{"formula": "rhombohedral Nb₃Fe₈Ga", "sg": "R3m, No. 160", "xc": "r²SCAN", "mean atomic volume [Å³ per atom]": 13}
{"formula": "hexagonal Y₃Mg₃CuAu₂", "sg": "P6̄2m, No. 189", "xc": "r²SCAN", "mean atomic volume [Å³ per atom]": 22}
{"formula": "triclinic Sr₅Ti₂N₆", "sg": "P1̄, No. 2", "xc": "r²SCAN", "mean atomic volume [Å³ per atom]": 18}
{"formula": "Na2Re3S6", "sg": "C2/c", "xc": "r²SCAN", "mean atomic volume [Å³ per atom]": 20, "measured": "volume = 19.76 Å³/atom (diffraction)"}
{"formula": "orthorhombic Rb₂BeGeO₄", "sg": "Fddd, No. 70", "xc": "r²SCAN", "mean atomic volume [Å³ per atom]": 17}
{"formula": "Zr2Mo4Zn3C3", "sg": "C2/c", "xc": "r²SCAN", "mean atomic volume [Å³ per atom]": 14}
{"formula": "Rb2MnFeCl6", "sg": "Immm", "xc": "r2SCAN+U+rVV10", "mean atomic volume [Å³ per atom]": 25}
{"formula": "monoclinic KHg₂RhF₈", "sg": "P2/m, No. 10", "xc": "r²SCAN", "mean atomic volume [Å³ per atom]": 14}
{"formula": "Ba2Eu3Cu2Mn2O12", "sg": "I4/mmm", "xc": "r2SCAN+U", "mean atomic volume [Å³ per atom]": 13, "measured": "volume = 12.66 Å³/atom (diffraction)"}
{"formula": "NpRu2Si2", "sg": "I4/mmm", "xc": "r²SCAN", "mean atomic volume [Å³ per atom]": 17, "measured": "volume = 16.33 Å³/atom (diffraction)"}
{"formula": "orthorhombic Ni₅Pt", "sg": "Cmmm, No. 65", "xc": "r²SCAN", "mean atomic volume [Å³ per atom]": 11}
{"formula": "Mg2Cu3Zn", "sg": "R-3m", "xc": "r²SCAN", "mean atomic volume [Å³ per atom]": 14}
{"formula": "orthorhombic TbTmS₂Cl₂", "sg": "Pmm2, No. 25", "xc": "r2SCAN+rVV10", "mean atomic volume [Å³ per atom]": 26}
{"formula": "Sc2Pd4Al3", "sg": "Cmce", "xc": "r²SCAN", "mean atomic volume [Å³ per atom]": 17}
{"formula": "orthorhombic Na₃MnH₇", "sg": "Fmm2, No. 42", "xc": "r²SCAN", "mean atomic volume [Å³ per atom]": 10}
{"formula": "monoclinic Hf₄ZrMo", "sg": "C2/m, No. 12", "xc": "r²SCAN", "mean atomic volume [Å³ per atom]": 21}